Simulation summary

K2Sc2Bi2S (space group I4/mmm) by r²SCAN+rVV10 => formation energy per atom -1.15 eV/atom
CrGaO3 (space group R-3) by r²SCAN+U => G-modulus 108 GPa, Young's modulus of elasticity 280 GPa
CoPt2 (space group I41/amd), H interstitial by r2SCAN => binding energy E_b of one inserted H atom -0.20 eV, relaxation volume of one H interstitial 3.3 Å³, change in total magnetic moment of the cell on adding one H atom 0.06 μB, total moment difference M_tot(host) − M_tot(host + one H atom) -0.06 μB
F8Ge3 (space group P21/c) by DD-RSH-CAM with spin-orbit coupling => computed E_g 7.96 eV
(110)-oriented CoFeSiV surface (space group F-43m) by r2SCAN => r²SCAN adsorption energy of O -1.806 eV
Sc5SiTe5 (space group C2/m) by PBEsol => formation energy per atom -1.16 eV/atom
(101)-oriented As2OY4 surface (space group I4/mmm) by r²SCAN+rVV10 => E_surf 0.84 J m-2
Nd3CuGe3 (space group C2/m), (20-1) surface by RPBE => ΔE_C (RPBE) 3.19 eV
PdSO3 (palladium sulfite) (space group P21/m), (100) facet by r²SCAN+rVV10 => E_surf 0.17 J m-2
ScMg2Ni (space group I4/mmm), (001) surface by RPBE => ΔE_H (RPBE) -0.35 eV
Ba2CaO6Te (space group Fm-3m) by r²SCAN+U, scaled to measurement => Mn²⁺ luminescence energy from r2SCAN+U 2.32 eV
HgMgP4Sn2 (space group I-4) by derived from a search for surface states (r²SCAN+rVV10) (remark: may differ on a face or cut of like energy) => semi-local surface gap normalised to the bulk value, E_g,surf/E_g,bulk 66 %
In2SiS3 (space group P-1), scheme: MBD-FI, parts: layers by HSE06+TS (on r²SCAN+rVV10's structures) => HSE06+TS exfoliation energy 26.0 meV Å⁻²
GePtTe (space group P213) by HSE06 with spin-orbit coupling where it matters, at 300 K => HSE06 hole DOS mass 0.96 mₑ
CaRh4Y (space group F-43m) by r2SCAN => formation energy per atom -0.63 eV/atom
ScNbO4 (space group C2/c) by r2SCAN => computed E_g 3.79 eV; vs expt.: ScNbO4 (monoclinic wolframite-type, P2/c): band gap 4.8 eV (powder, UV-vis diffuse reflectance)